Neutral antisite Ir on the Sc sublattice (Ir_{Sc}) (next to 4 Ir, 4 Pd and 6 Sc) in Sc4IrPd3 intermetallic (P4/mmm) (32-atom host supercell) was studied in DFT-PBEsol, where its density of states within about 0.4 eV of the Fermi energy equals 0.662 states/eV per atom.
Within DFT-HSE06, LiN3 (C2/m) is found to have a calculated energy band gap of 4.97 eV.
Within DFT-r2SCAN, the (110) face of MgHfCuZn intermetallic (F-43m) (9.0 Å slab) is found to have a density of states within about 0.2 eV of the Fermi energy of 0.479 states/eV per atom.
Within PET-OMAD-S (machine-learned potential), the neutral W vacancy (V_{W}) (next to 4 S and 2 Se) in NbW4S8Se2 (Cm) (30-atom simulation cell, with respect to the elemental phases) (remark: doubtful: it includes the strain energy of another functional's geometry) is found to have a formation energy of 5.66 eV.
Ga at the Si position (Ga_{Si}) in LiInSi2O6 pyroxene (1/8 substitution) was studied in DFT-PBEsol, where its M_tot per cell equals 1 μB and its maximum site-projected spin moment equals 0.313 μB.
Within BEEF-vdW, the (101) face of V3B2 (vanadium boride) (P4/mbm) (9.2 Å slab) is found to have a density of states within about 0.2 eV of the Fermi energy of 0.597 states/eV per atom.
Within RS-DDH, YInO3 (P63cm) is found to have a calculated largest eigenvalue gap in the neighborhood of the Fermi level of 4.312 eV and a calculated HOMO-LUMO gap of 4.312 eV. Measurements on it find a band gap of 3.8 eV (powder, diffuse reflectance edge).
The (110) face of FeRh2In intermetallic (Fm-3m) (4.4 Å slab) was studied in DFT-HSE06, where its magnetization M equals 1.21 Bohr magnetons per atom.
Within DFT-r2SCAN, the neutral Al vacancy (V_{Al}) (site 1 of 4) in Mo3Cu4Al4 intermetallic (Cm) (33-atom host supercell) is found to have a mean radial shift ⟨Δr⟩ of the defect's first neighbours (negative if inward) of -0.018 angstrom and a largest displacement of a host atom of 0.237 angstrom.
The neutral Al vacancy (V_{Al}) in NaAlSe2 (sodium aluminum selenide) (C2/m) (32-atom host supercell) was studied in DFT-HSE06, where its calculated largest eigenvalue gap in the neighborhood of the Fermi level equals 1.828 eV, its calculated HOMO-LUMO gap equals 0.829 eV, its M_tot per cell equals 1 μB and its maximum site-projected spin moment equals 0.239 μB.
Within r2SCAN+rVV10, the (010) face of wolframite-type GaTaO4 (11.2 Å slab) is found to have a surface energy of 1.69 J m⁻².
A neutral Ga vacancy (site 1 of 2) in Ga3AlB4N8 (Cm) (32-atom cell, from the pure elements) was studied in rVV10, where its formation energy equals 5.07 eV.
GaSeTe (P1) was studied in DFT-PBEsol, where its hole eff. mass (directional harmonic avg.) equals 0.232 m0.
In2SbSe (C2/m) was studied in DFT-PBEsol, where its compression modulus equals 59 GPa.
Within mBEEF, La at the Sr position (La_{Sr}) in SrRhAs (strontium rhodium arsenide) (P63/mmc) (1/8 substitution) is found to have a density of states within about 0.4 eV of the Fermi energy of 0.731 states/eV per atom.
Br at the Se position (Br_{Se}) in Nb5Se4 (niobium selenide) (I4/m) (1/12 substitution) was studied in SevenNet-l3i5 (machine-learned potential), where its energy of substitution equals 1.06 eV.